With DFT-PBEsol, we obtain for Hg substituting for Al (site 2 of 3) in trigonal Al₃B₅P₅As₃ (P3m1) (1 out of 9) a density of states within about 0.4 eV of the Fermi energy of 0.095 states/eV per atom.
With DFT-PBEsol, we obtain for monoclinic CuMgSTe (Cc) an average distance d_avg from Cu to the 2 nearest atoms of 2.207 Å and an average distance d_avg from Mg to the 2 nearest atoms of 2.438 Å.
With DFT-PBEsol, we obtain for the neutral Sn vacancy in orthorhombic SnSi₅C₆ (Pmm2) (48-atom supercell, referenced to the pure elements) a formation energy E_f of 4.70 eV.
With DFT-r2SCAN, we obtain for rhombohedral CuCo₃ (R-3m) an a of 2.479 Å, a unit-cell edge length c of 24.70 Å, a mass density of 9.108 g/cm^3, an average nearest-neighbor distance of 2.470 Å and a shortest interatomic contact of 2.467 Å.
Calculations on hexagonal Cu₆Y₂Ca (P6/mmm) with DFT-PBEsol (remark: without LO-TO splitting) yield a maximum zone-center phonon frequency (no LO-TO splitting) of 230 1/cm.
Calculations on tetragonal AlAg₄ (I4/m) with TASK yield a density of states within about 0.2 eV of the Fermi energy of 0.254 states/eV per atom.
Calculations on Ac4CuAg3O4SeS3 (Cm) with DFT-HSE06 yield an energy relative to the composition-weighted average of Ac₄Cu₄O₄SeS₃ and Ac₄Ag₄O₄SeS₃ in their I4mm forms of 8.992 meV per atom.
Calculations on Zr substituting for Ti in Ti2NbSi2 (P4/mbm) (1 in 12) with DFT-PBEsol yield a density of states within about 0.4 eV of the Fermi energy of 0.504 states/eV per atom.
With DFT (LDA), we obtain for Zn substituting for Al in Ni7Al (Fm-3m) (1 in 4) a density of states within about 0.4 eV of the Fermi energy of 1.378 states/eV per atom, a spin polarisation in the vicinity of the Fermi level of -32.43 %, a net magnetic moment of the simulation cell (spin only) of 10.43 μ_B and a largest local spin magnetic moment μ_spin of 0.408 μ_B.
Calculations on La4CoTe2 (I4/mmm) with PBEsol+DMFT yield a largest persistent d-electron local moment in the paramagnet of 0.052 μ_B, a largest instantaneous d-shell magnetic moment of 1.368 μ_B and a ratio of the quasiparticle effective mass to the band mass of 1.031.
Calculations on tetragonal Ga₂Co₂Sr (I4/mmm) with mBEEF yield a density of states within about 0.2 eV of the Fermi energy of 0.383 states/eV per atom.
With DFT-HSE06, we obtain for Cl substituting for Se in orthorhombic ordered BaSe₀.₅Te₀.₅ (Pmmn) (1 out of 8) (remark: doubtful: it includes the strain energy of another functional's geometry) an energy of substitution of 0.33 eV.
Calculations on Hf substituting for Zr in cubic SnZr₃O₈ (P-43m) (1 out of 12) with r²SCAN+D3(BJ) yield a calculated max. energy gap near EF of 4.618 eV and a calculated E_LUMO − E_HOMO of 4.618 eV.
With DFT-r2SCAN, we obtain for the neutral Al vacancy (site 1 of 3) in monoclinic Al₉Y₂La (C2/m) (simulation box of 36 atoms) a density of states within about 0.4 eV of the Fermi energy of 0.473 states/eV per atom.
In experiments on AlMn (τ, P4/mmm), the ordered moment is 1.94 μB (for Mn). Calculations on L10 AlMn with r²SCAN+rVV10 yield a density of states within about 0.4 eV of the Fermi energy of 0.515 states/eV per atom, a spin polarisation in the vicinity of the Fermi level of -41.40 % and a largest local spin magnetic moment μ_spin of 2.826 μ_B.
With SOGGA, we obtain for monoclinic Ni₃Fe₂Mn (C2/m) a calculated band-gap energy of 0.00 eV.
With DFT-HSE06, we obtain for Cr substituting for Bi in rhombohedral FeBiO₃ (1 out of 8) a calculated max. energy gap near EF of 3.278 eV, a calculated E_LUMO − E_HOMO of 3.278 eV, a net magnetic moment of the simulation cell (spin only) of 3 μ_B and a largest local spin magnetic moment μ_spin of 4.072 μ_B.
With DFT-PBEsol, we obtain for Ta substituting for Nb (site 2 of 6) in trigonal WNb₆CN₆ (P3m1) (16.7% Ta doping) a density of states within about 0.4 eV of the Fermi energy of 0.158 states/eV per atom.
Calculations on a neutral O interstitial in TiW2MoAl12 (Pmm2) (32-atom cell) with HSEsol+SOC yield a density of states within about 0.4 eV of the Fermi energy of 0.215 states/eV per atom.
Calculations on a (100)-oriented orthorhombic Cs₂Te₃ surface (Immm) (slab thickness = 6.6 Å) with DFT (LDA) yield an E_vac − EF of 3.85 eV.
With DFT-HSE06, we obtain for a (001)-oriented orthorhombic Al₅Pd₆ surface (Immm) (slab thickness = 6.4 Å) a calculated band-gap energy of 0.00 eV.
Calculations on AlGa3Sn4Te4 (Pm) with rVV10 yield a density of states within about 0.4 eV of the Fermi energy of 0.173 states/eV per atom, a shear modulus (VRH average) of 12.86 GPa, a VRH-averaged elastic modulus E of 33.36 GPa, a max. Γ phonon freq. (computed cell) of 303.8 1/cm, an energy relative to the composition-weighted average of GaSnTe and AlSnTe in their R-3m forms of -1.819 meV per atom and a Poisson's ratio (Hill) of 0.298.
With DFT-HSE06, we obtain for the (100) surface of Si7C (I-42m) (7.8 Å film) a calculated band-gap energy of 0.21 eV.
Calculations on a neutral N vacancy (next to 3 Mg and 3 Mo) in MgZnMo2N4 (P-3m1) (32-atom cell, from the pure elements) with DFT-PBEsol yield a formation energy E_f of 3.61 eV.
With DFT-PBEsol, we obtain for a neutral Ti vacancy in Ba3Ti2S7 (I4/mmm) (24-atom cell) a density of states within about 0.4 eV of the Fermi energy of 0.626 states/eV per atom.
Calculations on tetragonal In₅Ti₄Sc (P4/mmm) with MACE-MPA-0 (machine-learned potential) yield a shear modulus (VRH average) of 47.38 GPa, a VRH-averaged elastic modulus E of 120.9 GPa, a single-crystal elastic constant C11 of 148.7 GPa, a single-crystal elastic constant C12 of 45.21 GPa, a single-crystal elastic constant C13 of 72.78 GPa and a single-crystal elastic constant C33 of 128.5 GPa.
Calculations on monoclinic AuPd₃Cr (C2/c) with MACE-MPA-0 (machine-learned potential) (remark: not the ground state) yield an E_form of -0.05 eV/atom.
With DFT-r2SCAN, we obtain for trigonal SnPb₂SSe₂ (P-3m1) an a of 4.284 Å and a unit-cell edge length c of 10.51 Å.
With DFT-r2SCAN, we obtain for a neutral Zr vacancy in Sc2ZrAl5 (I4/mmm) (32-atom cell) an average displacement of first-nearest-neighbor atoms away from the defect site of -0.070 Å and a maximum displacement of a host atom from its unrelaxed position of 0.087 Å.
Calculations on Ca substituting for Ba in BaSi2 (P4332) (1 in 16) with rev-vdW-DF2 yield a calculated E_LUMO − E_HOMO of 0.035 eV.
Calculations on the (100) surface of MgCd4S3Te2 (I-4m2) (8.6 Å film) with DFT-PBEsol yield a surface energy σ of 0.34 J m⁻².
Experiment gives HFeO2 (Pmn21) a = 2.994, b = 4.432, c = 4.937 Å (diffraction, on the paper's own axes). Experiment gives HFeO2 (δ', feroxyhyte) a density of 4.2 g/cm³. With DFT-r2SCAN, we obtain for epsilon-HFeO2 (Pmn21) an a of 3.011 Å, a cell parameter along the b axis of 4.444 Å, a unit-cell edge length c of 5.000 Å, a mass density of 4.410 g/cm^3, an average nearest-neighbor distance of 1.398 Å and a shortest interatomic contact of 1.008 Å.